Simulation summary

HfZrO4 in Pban | PBE | average volume per atom 11.3 Å³ per atom
Hg4TeS3 in P-43m | PET-OMat-S (machine-learned potential) | average volume per atom 29.4 Å³ per atom
Mg3AsBi in Pmm2 | PBE | average volume per atom 27.9 Å³ per atom
Zn2SSe in P63mc | Stillinger-Weber (force field) | average volume per atom 21.4 Å³ per atom
Al4AsSb3 in Cm | SevenNet-0 (machine-learned potential) | average volume per atom 28.3 Å³ per atom
Ge2Sb2Se2Te2S in Cm | SevenNet-0 (machine-learned potential) | average volume per atom 30.1 Å³ per atom
wurtzite HgTe in P63mc | SevenNet-0 (machine-learned potential) | average volume per atom 37.0 Å³ per atom; vs measured: HgTe (F-43m): volume = 33.50 Å³/atom (diffraction)
InGaP2 in Cm | PBEsol | average volume per atom 22.6 Å³ per atom
Nb3Te4 in P63/m | PET-OMAD-S (machine-learned potential) | average volume per atom 25.3 Å³ per atom; vs measured: volume = 25.69 Å³/atom (diffraction)
Sc5MnAl2C2 in I4/mmm | PBEsol | average volume per atom 16.7 Å³ per atom
CsRb6Na5O12 in Pmm2 | PBE+D3 | average volume per atom 19.1 Å³ per atom
Al4CoRu3 in Im-3m | PBE | average volume per atom 13.1 Å³ per atom